Calculated properties

Formula & Symmetry & Theory & Remark & Highest optical phonon frequency at Γ [1/cm] & measured \\
\hline
Nb6Mn7 & R-3m & PET-OMat-S (machine-learned potential) & without LO-TO splitting & 283 & - \\
Cd3Zn3S2Se4 & P3m1 & r2SCAN & without LO-TO splitting & 322 & - \\
BaMg6Li2Au2 & Amm2 & PET-OMAD-S (machine-learned potential) & without LO-TO splitting & 348 & - \\
Cs2SiF6 & Fm-3m & r2SCAN & without LO-TO splitting & 719 & highest zone-centre phonon = 723 cm⁻¹ (powder, infrared absorption in Nujol mull) \\